With GGA-PBEsol, we obtain for bcc Ru (remark: doubtful: the cell is unstable against strain in DFT) an elastic tensor component C11 of 63.18 GPa, an elastic tensor component C12 of 439.7 GPa and an elastic tensor component C44 of 197.7 GPa. Calculations on 3R-WS2 (space group R3m) (-3% biaxial strain in the (0001) plane) with DFT-LDA yield a strain-induced change in total energy of 31.86 meV per atom and a direction-averaged in-plane stress σip (positive for tension) of -10.55 GPa. Calculations on tetragonal ordered AlSb0.5As0.5 (space group P-4m2, #115) with GGA-PBEsol yield a bulk modulus B of 62 GPa. With MACE-MPA-0 (machine-learned potential), we obtain for monoclinic TiCu3O4 (space group P2/m, #10) (at 4.5 GPa) an atomic volume of 11.5 Å^3/atom. With AM05, we obtain for Cu2GaScO4 (space group P-3m1) a me* of 0.46 m_e. With GGA-PBEsol, we obtain for orthorhombic KLaTi2O6 (space group Amm2, #38) (+2% uniaxial strain along [100]) a cell parameter a of 7.961 Å, a b of 5.466 Å, a c of 5.466 Å, a D_calc of 5.163 g/cm³, a mean nearest-neighbour distance of 2.097 Å and a d_min(Ti–first shell) of 1.928 Å. Experiment gives unstrained LiBO2 (P21/c) an optical gap of 7.56 eV (vacuum-UV transmission cutoff). With HSE06@PBE, we obtain for LiBO2 (space group P21/c) (-1% biaxial strain in the (001) plane) a calculated electronic band gap of 7.43 eV. Experiment gives unstrained CaTiO3 (perovskite) a band gap of 3.5 eV (approximate value). With HSE, we obtain for cubic CaTiO3 (space group Pm-3m, #221) (on the lattice of SrTiO3) a calculated electronic band gap of 3.16 eV. In experiments on HgS (F-43m), the volume is 25.05 Å³/atom (diffraction). With r²SCAN+D4, we obtain for metacinnabar (HgS) an atomic volume of 25.9 Å^3/atom. Calculations on AgCuSe (space group Cmcm) (+3.6% shear strain between [001] and [100]) with GGA-PBEsol (remark: without LO-TO splitting) yield an ω_max(Γ) of 231 cm-1. With BLYP, we obtain for orthorhombic LiScSTe (space group Pmm2, #25) a lowest optical phonon frequency at Γ (imaginary shown as negative) of 73.41 cm-1. Calculations on monoclinic PtCoIr2O6 (space group P2/m, #10) with PBE+U yield a maximum local spin moment of 2.700 μB. With GGA-PBEsol, we obtain for orthorhombic NiRh2 (space group Immm, #71) an atomic volume of 12.6 Å^3/atom. With DFT-LDA, we obtain for trigonal Li2PbSiO4 (space group P3121, #152) a calculated electronic band gap of 2.94 eV. With r²SCAN, we obtain for AgIn3 (space group Cmmm) a cell parameter a of 6.219 Å, a b of 8.833 Å, a c of 3.417 Å, a D_calc of 8.004 g/cm³ and a mean nearest-neighbour distance of 3.110 Å. When SnS (Pnma) is measured, the density is 5.08 g/cm³ (288 to 298 K). Calculations on cubic SnS (space group F-43m, #216) with rVV10 yield a D_calc of 3.610 g/cm³, a mean nearest-neighbour distance of 2.824 Å, a cell parameter a of 6.522 Å and a shortest Sn nearest-neighbor distance of 2.824 Å.